Calculated properties

- NbW5CN5 (Pm): DFT-HSE06 V/N 10.2 Å³/atom
- Sc6TeO12 (R-3): DFT-HSE06 V/N 11.3 Å³/atom
- TiZr3Si4O16 (C2, monoclinic): rigid-ion Morse (force field) V/N 9.9 Å³/atom
- BiAlCdTe (Cm, monoclinic): DFT-HSE06 V/N 33.5 Å³/atom
- InPt4Ce (F-43m, cubic): MACE-MPA-0 (machine-learned potential) V/N 18.8 Å³/atom
- YNa2KBrCl5 (P1, triclinic): PET-MAD-S 1.6 (machine-learned potential) V/N 29.1 Å³/atom
- LiHSe (lithium hydroselenide) (Ama2, orthorhombic): MS1 V/N 18.2 Å³/atom
- Bi2ZnBa2 (Ibam, orthorhombic): r2SCAN+D3(BJ) V/N 37.2 Å³/atom [lab value: volume 36.96 Å³/atom (200 K, diffraction)]
- RuSrBa2Sb2O6 (P-3m1, trigonal): MACE-MPA-0 (machine-learned potential) V/N 17.4 Å³/atom
- CoMnS3 (P21/m): DFT-r2SCAN (remark: doubtful) V/N 16.3 Å³/atom
- GaRaAs (P3m1, trigonal): PET-MAD-S 1.6 (machine-learned potential) V/N 30.7 Å³/atom
- Cu4PtNiCo (C2/c, monoclinic): MACE-MPA-0 (machine-learned potential) V/N 12.3 Å³/atom